First-principles data

compound & symmetry & case & theory & remark & result & experiment \\
\hline
SrBa$_4$O$_5$ & C2/m & - & PBEsol & doubtful & CBM effective mass 0.50 m_e & - \\
NpAl$_3$ & Pm$\bar{3}$m & uniaxially strained by +1.5% along [110] & HSE06 & not the ground state & net magnetization 1.02 μ_B/atom & - \\
CClN & I4mm & - & MACE-MPA-0+D3(BJ) (machine-learned potential) & - & average volume per atom 24.8 Å3/atom & CClN (Pmmn): volume = 21.63 Å³/atom (diffraction) \\
BaSrZr$_3$O$_8$ & Cm & - & BLYP & doubtful: it includes the strain energy of another functional's geometry & ΔH$_f$ -3.42 eV per atom & - \\
MgCd$_4$Te$_5$ & R3m & - & vdW-DF-C09 & doubtful: it includes the strain energy of another functional's geometry & ΔH$_f$ -0.39 eV per atom & - \\
PbSnHg$_2$Se$_4$ & R3m & - & PBEsol & - & density of states within about 0.2 eV of the Fermi energy 0.203 states/eV per atom & - \\
Hf4SnS5Se5 & P3m1 & - & SevenNet-0+D3(BJ) (machine-learned potential) & without LO-TO splitting & highest phonon wavenumber at q = 0 (without LO–TO splitting) 329 cm^-1 & - \\
CsPtF$_6$ & R$\bar{3}$m & uniaxially strained by -3% along [1$\bar{1}$00] & r2SCAN & - & cell parameter a 7.820 Å; lattice parameter c 7.929 Å; mass density 5.171 g/cm³; mean nearest-neighbor separation 2.041 Å; mean strain normal to the load axis 0.708 % & - \\
CrCu$_3$ & I4/mmm & - & mBEEF & - & net magnetization 0.00 μ_B/atom & - \\
Li2GeBr4 & I4/mmm & - & HSE06 & - & calculated bandgap 1.76 eV & - \\
CAsF5N2OSe2 & No. 14 & keeping the CAsF5N2OS2 lattice & HSE06+D3 & - & calculated bandgap 3.26 eV & - \\
boron tribromide & P6$_3$/m & under 8 GPa & LDA & - & elastic stiffness constant C$_{33}$ 89.34 GPa; elastic stiffness constant C$_{44}$ 17.71 GPa; ν$_H$ 0.291 & - \\